Q: What does PBE+U give for CaNi2SnO6 in Amm2?
A: The heat of formation is -1.56 eV per atom.

Q: What does PBEsol give for HgBe$_3$S$_2$Se$_2$ in Pmm2?
A: The electron effective mass m* is 0.25 m_e.

Task: estimate the PET-OMat-S (machine-learned potential) result for Ir4Ni2Ge3 in Amm2.
Answer: lowest ω$_{opt}$(Γ) (< 0 if imaginary) 45.05 cm^-1

Task: estimate the PBE result for LiMoP$_2$O$_8$ in P2$_1$/c.
Answer: unit-cell parameter a 5.072 Å, b 8.325 Å, lattice parameter c 8.111 Å, ρ 3.251 g/cc, average nearest-neighbour interatomic distance 1.593 Å and conventional unit-cell parameter β 119.2 deg

Task: estimate the r²SCAN result for cesium cadmium triiodide in Pm-3m.
Answer: K$_0$ 22 GPa

Q: What does r²SCAN give for InAlO$_3$ in Cm?
A: The calculated E$_g$ (direct) is 2.815 eV.

Task: estimate the RPBE result for Ru$_2$Ge$_3$ in I4/mmm.
Answer: average DOS within approximately ±0.2 eV of the Fermi level 0.686 states/eV per atom, spin polarization near the Fermi level 7.23 % and maximum local spin moment 0.456 Bohr magnetons

Q: What does PBEsol+D3(BJ) give for Mg$_2$SSe in R-3m (under biaxial strain of +1.2% in the (11-20) plane) (remark: doubtful)?
A: The electron effective mass m* is 0.30 m_e.

Task: estimate the EAM (force field) result for nickel monoaluminide in R-3m (under biaxial strain of -0.8% in the (0001) plane).
Answer: cell volume per atom 12.1 Å^3/atom
Experimentally, unstrained NiAl (Pm-3m) has a volume of 11.96 Å³/atom (diffraction).

Task: estimate the PBE result for CsSr$_2$AsI$_2$ in P-6m2.
Answer: calculated E$_g$ 0.67 eV

Q: What does PBEsol give for Ba$_2$BiTaO$_6$ in R-3 (remark: doubtful: it includes the strain energy of another functional's geometry)?
A: The heat of formation is -2.58 eV per atom.

Task: estimate the LDA result for Ta$_3$Ge$_2$Si in P-3m1.
Answer: ρ 11.70 g/cc, average nearest-neighbour interatomic distance 2.547 Å, unit-cell parameter a 3.624 Å, lattice parameter c 8.936 Å and ⟨d⟩ from the Ge site to its 6 NNs 2.600 Å

Task: estimate the PBE result for Pt$_2$Ni$_3$Cu$_5$ in C2/m ([100] axis strained uniaxially by -3%).
Answer: unit-cell parameter a 4.335 Å, b 13.26 Å, lattice parameter c 4.476 Å, ρ 11.94 g/cc, average nearest-neighbour interatomic distance 2.528 Å and minimum distance from Ni to its nearest neighbors 2.506 Å

Task: estimate the rSCAN result for TiGeSi$_2$O$_8$ in Immm (under biaxial strain of +2% in the (100) plane).
Answer: calculated E$_g$ (direct) 2.188 eV

Q: What does LDA give for orthorhombic zinc silicon nitride in Pna2$_1$ ([001] axis strained uniaxially by -3%)?
A: The cell volume per atom is 9.9 Å^3/atom.

Task: estimate the WC result for GaAl$_3$PAs$_3$ in Cm ([010] axis strained uniaxially by -0.8%).
Answer: calculated E$_g$ (direct) 1.459 eV

Q: What does LDA give for PdNi$_3$SiGe$_3$ in Pm?
A: The cell volume per atom is 13.2 Å^3/atom.

Q: What does PBE give for dinickel boride in I4/mcm?
A: The cell volume per atom is 8.8 Å^3/atom.
Measurements on it find a volume of 8.82 Å³/atom (diffraction).

Q: What does PBEsol give for PbHgTe$_2$ in P3m1?
A: The hole eff. mass (directional harmonic avg.) is 0.426 m_e.

Task: estimate the MACE-MPA-0 (machine-learned potential) result for PbTi2NbO6 in P4/mmm.
Answer: cell volume per atom 12.2 Å^3/atom

Task: estimate the SevenNet-l3i5 (machine-learned potential) result for InGaNAs in R3m ([0001] axis strained uniaxially by +1%).
Answer: E$_{strain}$ 0.711 meV per atom and uniaxial normal stress (compression negative) 1.143 GPa

Task: estimate the PET-OMat-S (machine-learned potential) result for PtCo$_3$Ge$_4$ in Pm.
Answer: heat of formation -0.28 eV per atom

Q: What does LDA give for CsRbAgAsCl6 in F-43m?
A: The hole eff. mass (directional harmonic avg.) is 0.385 m_e.

Task: estimate the PBEsol result for Sr4Bi3 in I-43d (-1.2% uniaxial strain along [111]) (remark: doubtful).
Answer: average DOS within approximately ±0.4 eV of the Fermi level 0.541 states/eV per atom